titanite-type CaSi2O5 in C2/c by r²SCAN => formation energy -3.12 eV/atom; vs measured: CaSi2O5 (P-1): formation enthalpy -2483 kJ/mol (by high-temperature oxide melt calorimetry)
ScCoSi3 in Cmmm by r²SCAN => volume 15.1 Å³/atom
ordered ZnSe0.5S0.5 in R3m, rhombohedral, temperature: 300 by r2SCAN+rVV10 => lattice thermal conductivity along c at 300 K by the Boltzmann equation in r2SCAN 17.53 W/(m K), rise in the lattice thermal conductivity in r2SCAN with dispersion forces at 300 K with one isotope of each element 4.8 %
LuIrGe in Pnma by r²SCAN => net magnetic moment 0.00 μB/atom
ScTaO4 (scandium tantalum oxide) in C2/m, monoclinic by r2SCAN0 => net magnetic moment 0.00 μB/atom
Ti4O7 (titanium oxide) in P1, triclinic by r2SCAN+U => formation energy -3.24 eV/atom; vs measured: Ti4O7 (P-1): formation enthalpy -3404.5 kJ/mol (single crystal, 298.15 K, 3rd law equilibria)
Ta6WMo5N8 (tantalum tungsten molybdenum nitride) in Pmm2, orthorhombic by r²SCAN => bulk modulus 334 GPa
GaN (gallium nitride) in P63cm, hexagonal by r²SCAN => net magnetic moment 0.00 μB/atom
MgAl2B2 (magnesium aluminum boride) in P-3m1, trigonal by r2SCAN+rVV10 => formation energy 0.18 eV/atom
Cs-Cd-Tl-Pb compound Cs6CdTl6Pb6 in R-3, rhombohedral by r²SCAN => shear modulus 6 GPa, Young's modulus 17 GPa
CsLa(SeO3)I2 in P21/m by HSE06 => formation energy -1.87 eV/atom
Ga2GeS in I-42d, tetragonal, temperature: 900, bands: hse06, carriers: holes, doping: 19 by strained cells' levels (r2SCAN, without spin-orbit coupling) => holes' deformation potential 1.2 eV